Li2GeO3 (Cmc21): calculated and measured properties

Density
- calculated, DFT (PBE): 3.38 g/cm³
- calculated, r2SCANh: 3.55 g/cm³
- calculated, HSEsol: 3.59 g/cm³
- calculated, HSE06 hybrid DFT: 3.5 g/cm³
- calculated, PBE0: 3.51 g/cm³
- calculated, r2SCAN+rVV10: 3.57 g/cm³
- calculated, r2SCAN meta-GGA: 3.53 g/cm³
- calculated, HSE06+D3: 3.66 g/cm³
- calculated, DFT-LDA: 3.69 g/cm³
- calculated, DFT (PBEsol): 3.505 g/cm³
- calculated, r2SCAN0: 3.59 g/cm³
- measured: 3.5 g/cm³ (single crystal, 293 K, ultrasonic velocity)
- measured: 3.53 g/cm³ (294 K)
- measured: 3.49 g/cm³ (single crystal)

Volume
- calculated, PBE0: 10.62 Å³/atom
- calculated, PBE+D3(BJ): 10.62 Å³/atom
- calculated, BLYP: 11.24 Å³/atom
- calculated, r2SCAN meta-GGA: 10.56 Å³/atom
- calculated, the RPA on the volume (on r2SCAN's orbitals): 10.54 Å³/atom
- calculated, DFT (PBEsol): 10.62 Å³/atom
- calculated, DFT (PBE): 11.01 Å³/atom
- calculated, r2SCAN0: 10.35 Å³/atom
- calculated, SCAN: 10.54 Å³/atom
- calculated, MACE-MPA-0+D3(BJ) (machine-learned potential): 10.74 Å³/atom
- calculated, PET-MAD-S 1.6 (machine-learned potential): 10.53 Å³/atom
- calculated, HSE06 hybrid DFT: 10.62 Å³/atom
- calculated, PET-OMat-S+D3(BJ) (machine-learned potential): 10.57 Å³/atom
- calculated, DFT-LDA: 10.09 Å³/atom
- measured: 10.66 Å³/atom (diffraction)

Band gap
- calculated, mBJ: 5.96 eV
- calculated, DFT (PBE): 3.61 eV
- calculated, r2SCAN meta-GGA: 4.48 eV
- calculated, DFT-LDA: 3.69 eV
- calculated, DFT (PBEsol): 3.67 eV
- calculated, HSE06 hybrid DFT: 5.67 eV
- calculated, mTASK: 6.14 eV
- calculated, r2SCANh: 5.48 eV
- calculated, HSE06+D3: 5.84 eV
- calculated, DD-RSH-CAM with spin-orbit coupling: 8.09 eV
- calculated, PBE0: 6.45 eV
- calculated, optB86b-vdW: 3.68 eV
- calculated, SCAN: 4.29 eV
- calculated, WC: 3.65 eV
- measured: 6.0 eV (optical gap)